DFT results

At the LDA level, a neutral O vacancy defect in Si₂N₂O (space group #36) (40 atoms per supercell) shows a theoretical largest eigenvalue gap in the neighborhood of the Fermi level of 4.350 eV and a theoretical energy gap between occupied and unoccupied states of 4.350 eV.
According to GGA-PBEsol, neutral Li at an interstitial site in Hf₃ZrO₈ (space group #25) (24 atoms per supercell) (remark: doubtful) has a theoretical largest eigenvalue gap in the neighborhood of the Fermi level of 3.994 eV.
At the HSE06 level, a neutral Ga vacancy defect in GaAl₃N₄ (space group #215) (32 atoms per supercell) shows a theoretical largest eigenvalue gap in the neighborhood of the Fermi level of 2.383 eV, a theoretical energy gap between occupied and unoccupied states of 1.244 eV, a cell spin magnetic moment of 3 μB and a largest atomic spin magnetic moment of 0.471 μB. In experiments on Al0.75Ga0.25N (alloy, wurtzite, P63mc), the band gap is 5.25 eV (film, 300 K, deep-UV photoluminescence).
According to HSE06, FeTeS (space group #31) has a theoretical largest eigenvalue gap in the neighborhood of the Fermi level of 1.354 eV and a theoretical energy gap between occupied and unoccupied states of 1.354 eV.
According to rSCAN, YSc₄N₅ (space group #12) has a theoretical largest eigenvalue gap in the neighborhood of the Fermi level of 0.393 eV and a theoretical energy gap between occupied and unoccupied states of 0.393 eV.
At the HSEsol level, a neutral Te vacancy defect (site 3 of 7) in GeBi₃SbTe₇ (space group #156) (36 atoms per supercell) shows a theoretical largest eigenvalue gap in the neighborhood of the Fermi level of 0.415 eV and a theoretical energy gap between occupied and unoccupied states of 0.415 eV.
At the r²SCAN0 level, P substituting for Se (site 2 of 2) in W2SSe2Te (space group P3m1) (5.56% P) (remark: doubtful) shows a theoretical largest eigenvalue gap in the neighborhood of the Fermi level of 1.240 eV and a theoretical energy gap between occupied and unoccupied states of 1.240 eV.
According to mBJ, C (space group #166) (ε_biaxial = +0.5%, strain plane (111)) has a theoretical largest eigenvalue gap in the neighborhood of the Fermi level of 4.934 eV and a theoretical energy gap between occupied and unoccupied states of 4.934 eV. Measurements on unstrained C (phase not stated) find a band gap of 5.5 eV (indirect).
At the LDA level, an In-on-Si substitution (site 3 of 3) in moissanite-6H (SiC) (1-in-24 replacement) shows a theoretical largest eigenvalue gap in the neighborhood of the Fermi level of 1.510 eV and a theoretical energy gap between occupied and unoccupied states of 0.000 eV. As measured, undoped SiC (6H, P63mc) has a band gap of 2.86 eV (300 K).
At the GGA-PBE level, a neutral Nb antisite on the Ta site in TaNbO₅ (space group #25) (28 atoms per supercell) shows a theoretical largest eigenvalue gap in the neighborhood of the Fermi level of 2.067 eV and a theoretical energy gap between occupied and unoccupied states of 2.067 eV.
According to PBE0, a neutral O vacancy in TiSiN2O (space group Cc) (40-atom cell) has a theoretical largest eigenvalue gap in the neighborhood of the Fermi level of 3.513 eV and a theoretical energy gap between occupied and unoccupied states of 3.513 eV.
According to optB88-vdW, a Se-on-I substitution (next to 6 Na) in KNa₃I₄ (space group #221) (1-in-16 replacement) has a theoretical largest eigenvalue gap in the neighborhood of the Fermi level of 3.288 eV and a theoretical energy gap between occupied and unoccupied states of 0.000 eV.
According to HSE06, a neutral As vacancy defect (site 2 of 5) in In₆PAs₅ (space group #1) (24 atoms per supercell) has a theoretical largest eigenvalue gap in the neighborhood of the Fermi level of 0.339 eV and a theoretical energy gap between occupied and unoccupied states of 0.000 eV.
At the HSEsol level, a neutral Sc vacancy defect (site 1 of 2) in Sc₂GaAlO₆ (space group #146) (40 atoms per supercell) shows a theoretical largest eigenvalue gap in the neighborhood of the Fermi level of 4.138 eV, a theoretical energy gap between occupied and unoccupied states of 1.345 eV, a cell spin magnetic moment of 3 μB and a largest atomic spin magnetic moment of 0.635 μB.
According to PW91, a neutral Ti vacancy defect in half-Heusler TiCoAs (space group #216) (24 atoms per supercell) has a theoretical largest eigenvalue gap in the neighborhood of the Fermi level of 0.562 eV and a theoretical energy gap between occupied and unoccupied states of 0.000 eV.
According to HSE06@PBE, a neutral Nb antisite on the Li site (site 1 of 2) in Li₂TaNbO₆ (space group #146) (40 atoms per supercell) has a theoretical largest eigenvalue gap in the neighborhood of the Fermi level of 3.583 eV and a theoretical energy gap between occupied and unoccupied states of 1.353 eV.